Computed values

DFT-r2SCAN gives tetragonal Hf6Ga2C in P4/mmm, tetragonal a lowest zone-centre optic mode frequency (negative when imaginary) of 77.78 cm^-1.
DFT-r2SCAN gives tetragonal Co4Si in I4/m, tetragonal ([001] axis strained uniaxially by -0.5%) a cell parameter a of 5.495 Å, a cell parameter along the c axis of 3.578 Å, a ρ of 8.109 g/cc, an average nearest-neighbour interatomic distance of 2.438 Å, a distance from cobalt to the closest atom in its first coordination shell of 2.438 Å and a maximum first-shell bond length around cobalt of 2.507 Å.
DFT-r2SCAN predicts that tetragonal Ta2Ru in I4/mmm, tetragonal has a volume of 16.5 A^3/atom.
optPBE-vdW gives tetragonal CrMn2Ni in P4/mmm, tetragonal ([100] axis strained uniaxially by +0.75%) (remark: doubtful) a near-Fermi-level density of states (DOS, window half-width ≈ 0.2 eV) of 0.897 states/eV per atom, a Fermi-surface average of vF of 2.152 10⁵ m/s, a spin polarisation in the vicinity of the Fermi level of -48.84 %, a maximum local spin moment of 2.714 μB, a strain-induced change in total energy of 0.199 meV per atom and a uniaxial stress (tension positive) of 0.705 GPa.
HISS gives orthorhombic PdSnSb2 in Cmmm, orthorhombic a near-Fermi-level density of states (DOS, window half-width ≈ 0.2 eV) of 0.394 states/eV per atom and a Fermi-surface average of vF of 8.681 10⁵ m/s.
As measured, unstrained BiO2 (C2/c) has a volume of 13.98 Å³/atom (diffraction). DFT-PBEsol gives monoclinic BiO2 in C2/c, monoclinic ([100] axis strained uniaxially by -0.8%) a volume of 14.1 A^3/atom.
DFT-r2SCAN predicts that hexagonal WRu5 in P-62m, hexagonal has a volume of 13.9 A^3/atom.
DD-RSH-CAM+SOC gives trigonal Hf2SnS3Se3 in P3m1, trigonal a calculated minimum vertical band gap of 1.783 eV.
PBEsol+SOC gives zircon-type GdVO4 a magnetic moment per atom of 1.16 μB/atom.
DFT-PBEsol predicts that stannite Cu2HgSiTe4 ([100] axis strained uniaxially by -0.8%) has a lowest zone-centre optic mode frequency (negative when imaginary) of 35.69 cm^-1.
DFT-r2SCAN predicts that triclinic ZnScInSSe3 in P1, triclinic has a volume of 27.0 A^3/atom.
HSE06+D3(BJ) gives rhombohedral MgTl2S4 in R-3m, rhombohedral an electron effective mass of 0.14 m_e.